DFT results

| Formula | Symmetry | Case | Functional | Remark | Result | expt. |
|---|---|---|---|---|---|---|
| HgZnSSe | P3m1, #156 | +2% (0001) biaxial strain | ωB97X | - | calculated minimum vertical band gap 5.012 eV | - |
| Ag2Cd2In2TeSe5 | P1, #1 | at the lattice parameters of Ag2Zn2In2TeSe5 | r²SCAN | doubtful: the cells may differ in a second way, such as a distortion that only some of them made, so their differences needn't come from the stated change | calculated minimum vertical band gap 0.439 eV | - |
| antiperovskite Sr3SnO | Pm-3m, #221 | +0.8% uniaxial strain parallel to [001] | HSE06 | - | calculated minimum vertical band gap 0.184 eV; elastic strain energy 0.477 meV atom⁻¹; uniaxial tensile stress (negative in compression) 0.741 GPa | - |
| KNaTiF6 | P312, #149 | biaxially strained by +3% in the (10-10) plane, cell otherwise fixed | PBEsol | - | calculated minimum vertical band gap 5.136 eV | - |
| B2AsSb | R3m, #160 | - | r²SCAN | - | calculated minimum vertical band gap 1.556 eV | - |
| HgI2 | Cmc21 | - | M11-L | - | calculated minimum vertical band gap 3.327 eV | HgI2 (red tetragonal, P42/nmc): band gap 2.1 eV (300 K) |
| SrMgS2O8 | P-3m1 | - | RS-DDH | - | calculated minimum vertical band gap 9.954 eV | - |
| FePS | P2_1/c, #14 | - | evGW@r2SCAN | - | calculated minimum vertical band gap 1.056 eV | - |
| RbLiMgTe2 | I-4m2, #119 | - | PBEsol+D3(BJ) | - | calculated minimum vertical band gap 2.316 eV | - |
| KAgZnS2 | P2/c | - | HSE06 | - | calculated minimum vertical band gap 2.689 eV | - |
| InAl3N4 | R3m | +1.2% biaxial strain in the (0001) plane | DD-r2SCANH | - | calculated minimum vertical band gap 3.059 eV | - |
| Al2PSb | R3m, #160 | under 2 GPa | GW (G0W0@r2SCAN) | - | calculated minimum vertical band gap 1.404 eV | - |
| Pb5S4Te | C2/m, #12 | - | HSEsol | - | calculated minimum vertical band gap 0.752 eV | - |
| anatase-type zirconia | - | +2.4% (110) biaxial strain | HSE06 | - | calculated minimum vertical band gap 5.686 eV | unstrained ZrO2 (monoclinic, P21/c): smallest direct gap 5.3 eV (electron energy loss spectroscopy) |
| RbLiZrF6 | P312, #149 | - | SCAN+rVV10 | - | calculated minimum vertical band gap 7.784 eV | - |
| germanium disulfide | P4_2/nmc, #137 | - | HSE06+D3(BJ) | - | calculated minimum vertical band gap 2.554 eV | - |
| Ga2Al2N3P | Cmm2, #35 | +1.5% (001) biaxial strain | HSE06 | - | calculated minimum vertical band gap 0.974 eV | - |
| silver bromide | P4_2/mnm, #136 | - | sX-LDA | - | calculated minimum vertical band gap 2.454 eV | AgBr (phase not stated): smallest direct gap 4.44 eV (4.2 K, exciton peak plus binding energy, optical absorption) |
| MgHg3SeTe3 | R3m | on the lattice of CdHg3SeTe3 | HSE06 | - | calculated minimum vertical band gap 0.655 eV | - |
| ZrIrSb | F-43m, #216 | - | HSE03 | - | calculated minimum vertical band gap 2.248 eV | smallest direct gap 1.9 eV (powder, diffuse reflectance) |
| BaAl2SiSe6 | P1 | -1.2% biaxial strain in the (010) plane | GW (G0W0@HSE06) | - | calculated minimum vertical band gap 3.993 eV | - |
| SrMg2Bi2 | I4/mmm, #139 | - | MN12-SX | - | calculated minimum vertical band gap 0.931 eV | - |
| Al6PSb5 | P3m1 | - | sX-LDA | - | calculated minimum vertical band gap 0.368 eV | - |
| GaS | R3m | - | HSE06+D3(BJ) | - | calculated minimum vertical band gap 2.770 eV | GaS (P63/mmc): smallest direct gap 2.79 eV (powder, diffuse reflectance) |
| CdZn3Se3Te | Pmm2, #25 | - | PBEsol | - | calculated minimum vertical band gap 0.754 eV | - |
| ilmenite magnesium titanate | - | +3% (11-20) biaxial strain | r²SCAN | - | calculated minimum vertical band gap 3.878 eV | unstrained MgTiO3 (R-3): band gap 3.7 eV (298 K) |
| SrLiAs | P63/mmc | - | HSE06 | - | calculated minimum vertical band gap 1.936 eV; hole effective mass m_h* harmonically averaged over directions 0.263 mₑ; G_Hill 35.95 GPa; modulus of elasticity (Hill average) 84.21 GPa; elastic constant C11 99.80 GPa; elastic constant C12 18.10 GPa | - |
| chalcopyrite zinc silicon nitride | - | -2% (110) biaxial strain | HSE06 | - | calculated minimum vertical band gap 4.667 eV; elastic strain energy 11.76 meV atom⁻¹; average of the two in-plane principal stresses (tension taken as positive) -9.332 GPa | - |
| InGa3Al4As8 | R3m, #160 | - | MVS | - | calculated minimum vertical band gap 1.961 eV | - |
| Pb2SrS3 | Immm | - | DD-PBE0 | - | calculated minimum vertical band gap 2.088 eV | - |
| Be5STe4 | R3m | +1% biaxial strain in the (10-10) plane | HSE06 | - | calculated minimum vertical band gap 2.627 eV; elastic strain energy 1.854 meV atom⁻¹; average of the two in-plane principal stresses (tension taken as positive) 1.414 GPa | - |
| calcium orthogermanate | Ama2, #40 | - | PBE0 | - | calculated minimum vertical band gap 6.004 eV | - |